PET-OMAD-S+D3(BJ) (machine-learned potential) predicts that ordered MgI1.25Br0.75 in Cm has a formation energy from the elements of -1.54 eV per atom. r²SCAN gives an atomically thin sheet of Mo1 Se1 Te1 in R3m (2-layer slab) (remark: doubtful) an ionization energy of 4.17 eV. GGA-PBE gives the ordered PtGe0.5Si0.5 (010) surface in P2_1/m (d_slab = 5.5 Å) an average nearest-neighbour interatomic distance of 2.424 Å, a z_max − z_min of the slab's atomic positions of 3.873 Å and a shortest interatomic distance of 2.376 Å. SevenNet-0 (machine-learned potential) predicts that Ge7 Si5 in Cm has a GH of 29.99 GPa, a Young's modulus E in the Hill approximation of 78.26 GPa, a ν_VRH of 0.305 and an estimated Vickers hardness (empirical correlation) of 4.529 GPa. DFT-LDA predicts that the Ge1 Mo1 Si5 W2 (010) surface in Fmm2 (d_slab = 20.4 Å) has an average nearest-neighbour interatomic distance of 2.550 Å, a z_max − z_min of the slab's atomic positions of 18.30 Å and a shortest interatomic distance of 2.490 Å. MACE-MPA-0 (machine-learned potential) predicts that Mg2 O8 Si1 Sn1 Zn2 in Imm2 has an incompressibility of 155 GPa. PET-OMat-S (machine-learned potential) gives ordered SnSe0.75S0.25 in Pm-3m a max. Γ phonon freq. (computed cell) of 90.07 cm⁻¹. revTPSS gives NaCl-type tin selenide a cell volume per atom of 26.9 A^3/atom. Experiment gives it a volume of 27.27 Å³/atom (diffraction).